Computed values

PBEsol gives KGeO6I (P312) (+2.4% uniaxial strain along [1-100]) a static dielectric constant ε_0 of 7.7.

r2SCAN gives orthorhombic lithium zinc iodide (Cmmm) a static dielectric constant ε_0 of 16.4.

r2SCAN predicts that orthorhombic Li2GeSe2Te (Imm2) (ε_biax = +3% in the (001) plane, all other strains zero) (remark: doubtful) has a static dielectric constant ε_0 of 8.6.

PBEsol gives tetragonal CaInAlSe4 (I-4) a static dielectric constant ε_0 of 11.3.

r2SCAN predicts that monoclinic cesium hydrosulfide (P2_1/m) (under biaxial strain of -1% in the (010) plane) has a static dielectric constant ε_0 of 6.4.

PBEsol predicts that rhombohedral Li2NbSbO6 (R-3) has a static dielectric constant ε_0 of 30.8.

PBEsol predicts that MgWO4 (I41/a) has a static dielectric constant ε_0 of 21.7. As measured, MgWO4 (P2/c) has a static permittivity of 18 (298 K, eps11 component, 5-500 kHz).

PBEsol gives cubic PbTiF6 (Fm-3m) (under uniaxial strain of -3% in the [001] direction) a static dielectric constant ε_0 of 14.6.

PBEsol+D3(BJ)-ATM predicts that cubic NaBaIrH6 (F-43m) has a static dielectric constant ε_0 of 8.9.

r2SCAN gives tetragonal SrCuTeF (P4/nmm) (under uniaxial strain of +2.4% in the [100] direction) a static dielectric constant ε_0 of 13.0.

GAM predicts that wurtzite GaN (P63mc) has a static dielectric constant ε_0 of 11.5. As measured, it has a static permittivity of 10 (wurtzite, average).

PBEsol gives monoclinic strontium metatantalate (C2/m) a static dielectric constant ε_0 of 13.0. As measured, SrTa2O6 (phase not stated) has a static permittivity of 110.

r2SCAN predicts that orthorhombic KLi2F3 (Immm) has a static dielectric constant ε_0 of 7.2.

PBEsol gives half-Heusler TiPtGe (ε_biax = +3% in the (110) plane, all other strains zero) a static dielectric constant ε_0 of 26.3.

PBEsol predicts that monoclinic TlAlCl2F4 (C2/m) (at the lattice parameters of TlGaCl2F4) has a static dielectric constant ε_0 of 9.4.

r2SCAN+D3(BJ)-ATM gives tetragonal BeMgZn2Te4 (P-42m) a static dielectric constant ε_0 of 9.2.

r2SCAN gives rhombohedral aluminum carbide a static dielectric constant ε_0 of 15.9.

r2SCAN gives triclinic GaPOS3 (P1) (under uniaxial strain of -1.2% in the [001] direction) a static dielectric constant ε_0 of 7.2.

PBEsol gives rhombohedral BaAlGaB2O7 (R3) (under uniaxial strain of +2.4% in the [11-20] direction) a static dielectric constant ε_0 of 6.7.

r2SCAN+D3(BJ) gives rhombohedral Sr2LaNbO6 (R-3) a static dielectric constant ε_0 of 63.5. As measured, Sr(La0.5Nb0.5)O3 (alloy, P21/c) has a static permittivity of 37 (ceramic, microwave).

PBEsol predicts that orthorhombic SrO3 (Aea2) (+3% shear, axes [100] and [010]) has a static dielectric constant ε_0 of 10.2.

PBEsol gives orthorhombic yttrium indium oxide (Pnma) (+0.75% shear, axes [001] and [010]) a static dielectric constant ε_0 of 37.8. Measurements on unstrained YInO3 (P63cm) find a static permittivity of 10 (295 K, impedance spectroscopy).

r2SCAN predicts that monoclinic Na2Tl3Br5 (C2/m) has a static dielectric constant ε_0 of 12.8.

PBEsol predicts that cubic TiPdPb (F-43m) (remark: doubtful) has a static dielectric constant ε_0 of 31.9.